{"compound": "zinc-blende SnC", "method": "PBEsol", "electron effective mass [m_e]": 0.08}
{"compound": "YSc2InN4", "space_group": "I-4m2", "system": "+2.4% biaxial strain in the (110) plane", "method": "PET-OMat-S (machine-learned potential)", "cell volume per atom [A^3/atom]": 13.2}
{"compound": "Nb2TiCrN4", "space_group": "P2/m", "method": "PBE", "net magnetization [Bohr magnetons per atom]": 0.00}
{"compound": "GaSbP2", "space_group": "P-4m2", "method": "LDA", "formation energy from the elements [eV per atom]": 0.17}
{"compound": "In3PAs2", "space_group": "I-4m2", "method": "LAK", "cell volume per atom [A^3/atom]": 28.8}
{"compound": "vanadium selenide (VSe2)", "system": "2D form", "method": "PBE", "IP [eV]": 5.55}
{"compound": "ordered GeSe0.5Te0.5", "space_group": "R-3m", "method": "PBEsol", "cell volume per atom [A^3/atom]": 24.4}
{"compound": "3C-SiC", "space_group": "F-43m", "system": "+2.25% biaxial strain in the (110) plane, other dimensions held", "method": "PBE+D3(BJ)", "strain energy per atom [meV/atom]": 18.32, "direction-averaged in-plane stress σip (positive for tension) [GPa]": 12.15}
{"compound": "ZrWSiN", "space_group": "R3m", "system": "at 15 GPa", "method": "LDA", "lattice constant a [angstrom]": 3.094, "lattice constant c [angstrom]": 18.68, "density [g/cm³]": 10.21, "mean nearest-neighbor separation [angstrom]": 2.218, "minimum distance from Si to its nearest neighbors [angstrom]": 2.557, "distance from Si to its farthest first-shell neighbor [angstrom]": 2.762}
{"compound": "InAl2BP4", "space_group": "P3m1", "system": "uniaxial strain ∥ [0001]: -0.75%", "method": "GFN1-xTB (tight binding)", "lowest optical-branch frequency at the BZ center (negative for an imaginary mode) [cm^-1]": 40.60}
{"compound": "barium zirconium titanium oxide (Ba2ZrTiO6)", "space_group": "P4/mmm", "system": "input geometry: Pmm2, No. 25", "method": "MACE-MPA-0 (machine-learned potential)", "formation energy from the elements [eV per atom]": -3.29}
{"compound": "rhombohedral Sb", "system": "biaxial ε∥ = -1%, (10-10) plane", "method": "PBE", "calculated band gap Eg [eV]": 0.00, "measured": "unstrained Sb (amorphous): band gap = 0.1 eV"}
{"compound": "MgCdPI", "space_group": "P3m1", "system": "biaxial ε∥ = -1%, (0001) plane", "method": "PET-OMAD-S+D3(BJ) (machine-learned potential)", "strain energy per atom [meV/atom]": 1.970, "direction-averaged in-plane stress σip (positive for tension) [GPa]": -1.105}
{"compound": "tin zinc oxide (Sn2ZnO3)", "space_group": "Cmm2", "method": "LDA", "formation energy from the elements [eV per atom]": -1.45}
{"compound": "CuAlSiSe4", "space_group": "I-4", "method": "rSCAN", "electron effective mass [m_e]": 0.22}
{"compound": "intermetallic Gd4ScRu24", "space_group": "I-43m", "method": "PBE+U", "largest atomic spin magnetic moment [μB]": 6.900}
{"compound": "B3P2As", "space_group": "Cm", "method": "r2SCAN", "hole conductivity effective mass (directional harmonic mean) [m_e]": 0.322}
{"compound": "intermetallic Co2Ni2CuPd", "space_group": "P3m1", "system": "uniaxial strain ∥ [0001]: +1%", "method": "PBE", "mean transverse strain ε_trans [%]": -0.216}
{"compound": "potassium molybdenum thallium fluoride (KMoTl2F6)", "space_group": "Fm-3m", "method": "LDA", "remark": "doubtful: it includes the strain energy of another functional's geometry", "formation energy from the elements [eV per atom]": -2.34}
{"compound": "HfTaMn4", "space_group": "P63/mmc", "method": "PBE", "largest atomic spin magnetic moment [μB]": 0.040}
{"compound": "WZ AlAs", "method": "GFN1-xTB (tight binding)", "lowest optical-branch frequency at the BZ center (negative for an imaginary mode) [cm^-1]": 38.26}
{"compound": "PtAgCu2", "space_group": "C2/m", "method": "EAM (force field)", "bulk modulus B0 [GPa]": 128}
{"compound": "hexagonal GeSb2Te4", "space_group": "R-3m", "method": "PBE", "cell volume per atom [A^3/atom]": 30.4}
{"compound": "intermetallic Ni2MgSn", "space_group": "Fm-3m", "method": "PBE", "cell volume per atom [A^3/atom]": 15.2, "measured": "volume = 14.17 Å³/atom (diffraction)"}
{"compound": "ordered W0.375Mo0.625N", "space_group": "Pm", "method": "PBEsol", "D(E) averaged from about 0.4 eV below to about 0.4 eV above EF [states/eV per atom]": 0.384}
{"compound": "Al5InN4As2", "space_group": "Cm", "system": "uniaxial strain ∥ [001]: +1.2%", "method": "PET-MAD-S 1.6 (machine-learned potential)", "cell volume per atom [A^3/atom]": 14.7}
{"compound": "Sc3InN4", "space_group": "R-3m", "method": "LDA (VWN)", "calculated direct gap Eg,dir [eV]": 1.555}
{"compound": "LiCuO", "space_group": "I4/mmm", "system": "+2.25% shear strain between [110] and [001]", "method": "PET-OMAD-S+D3(BJ) (machine-learned potential)", "strain energy per atom [meV/atom]": 0.368, "shear component of the stress tensor [GPa]": 0.511}
{"compound": "Sn", "space_group": "I-43d", "method": "rSCAN", "cell volume per atom [A^3/atom]": 27.8, "measured": "Sn (I41/amd): volume = 27.05 Å³/atom (diffraction)"}
{"compound": "intermetallic CoCu2", "space_group": "P-3m1", "method": "PBE", "calculated band gap Eg [eV]": 0.00}
{"compound": "ordered CaTe0.5Se0.5", "space_group": "P4mm", "system": "ordered P4mm structure with 33% unlike-atom pairs", "method": "PBEsol", "cell volume per atom [A^3/atom]": 28.4}
{"compound": "2H-GaP", "system": "biaxial ε∥ = -0.75%, (0001) plane", "method": "PBE", "lowest optical-branch frequency at the BZ center (negative for an imaginary mode) [cm^-1]": 76.67, "mean electronic dielectric constant ε∞": 10.27, "measured": "unstrained GaP (zincblende, F-43m): electronic permittivity = 9.11 (300 K, derived from refractive index data)"}